DFT results

beryllium telluride (F-43m), -2.4% [110] uniaxial strain
functional: DFT (PBEsol)
hole effective mass (harmonic mean over directions): 0.274 mₑ
E_strain: 4.634 meV per atom
applied uniaxial stress (σ > 0 for tension): -2.724 GPa

Mg₂YSbO₆ (R3), lattice parameters set to Mg₂YBiO₆ values
functional: r2SCAN meta-GGA
remark: doubtful
hole effective mass (harmonic mean over directions): 3.682 mₑ

Sc₆AlGaO₂ (Fmmm), -0.5% [010] uniaxial strain
functional: r2SCAN-L
calculated E_gap: 0.00 eV

Au₃InSb₂ (Cmcm), +1% [100] uniaxial strain
functional: N12
average DOS within approximately ±0.4 eV of the Fermi level: 0.374 states/eV per atom

In₂Ga₂SSe₃ (Pm), -3.6% equibiaxial strain in (001), other strain components zero
functional: EV93
hole effective mass (harmonic mean over directions): 0.441 mₑ

fergusonite lutetium orthoniobate (C2/c)
functional: r2SCAN meta-GGA
electron effective mass: 1.80 mₑ

Cu7Sn3 (C2/m), -1.5% uniaxial strain along [001]
functional: DFT (PBEsol)
mean atomic volume: 14.6 A^3/atom

C₉H₄Cl₃IO (P-1)
functional: N12
electron effective mass: 2.65 mₑ

CuNCO (P2₁/m), biaxially strained by +1.5% in the (001) plane
functional: TPSSh
calculated E_gap: 3.98 eV

C6H14P4O4Te2 (P-1), -1.2% biaxial strain in the (001) plane
functional: DD-r2SCANH
calculated E_gap: 1.54 eV

YbFCl (P4/nmm), under an applied pressure of 3 GPa
functional: TASK
onset of the high-absorption region (α ≥ 10/μm): 9.470 eV
power reflection coefficient at 589 nm: 6.615 %
index of refraction n for 589 nm light: 1.692
k (589 nm): 0.000
index of refraction n for 193 nm light: 1.848
k (193 nm): 0.000

Co₂Pt (Cmcm), uudd state
functional: DFT (PBEsol)
maximum local spin moment: 1.539 μ_B
energy relative to the state initialized with parallel spins: 166.5 meV per Co atom
average DOS within approximately ±0.4 eV of the Fermi level: 1.569 states/eV per atom

Au3AsO6 (Cmmm)
functional: MS-B86bl
average DOS within approximately ±0.2 eV of the Fermi level: 0.442 states/eV per atom

Pb2SeTe (Pmn21)
functional: HSE12
calculated E_gap: 1.04 eV
measured: PbSe0.5Te0.5 (alloy, Fm-3m): band gap 0.3 eV (300 K, optical gap)

MgCePt2P2 (P-3m1)
functional: HSE06 hybrid DFT
calculated E_gap: 0.00 eV

FeCo₂Ni (I-4m2), biaxially strained by +1.6% in the (001) plane
functional: TM
calculated E_gap: 0.00 eV